Simulation summary

Within PBEsol, TlS (Fm3̄m) is found to have a cell volume per atom of 23 Å³/atom. Measurements on TlS (I4/mcm) find a volume of 25.76 Å³/atom (diffraction).

Within r²SCAN, ZrGe (Pnma) is found to have a total magnetic moment per atom of 0.0 μB/atom.

Within r²SCAN, Bi₂Pt₂O₇ pyrochlore is found to have a density ρ of 10.80 g/cm^3, an energy above the lowest-energy combination of other phases of 11 meV atom⁻¹ and an energy of cohesion of 4.23 eV per atom.

Within r²SCAN+rVV10, RbHfNOF₆ (P3m1) is found to have a total magnetic moment per atom of 0.0 μB/atom.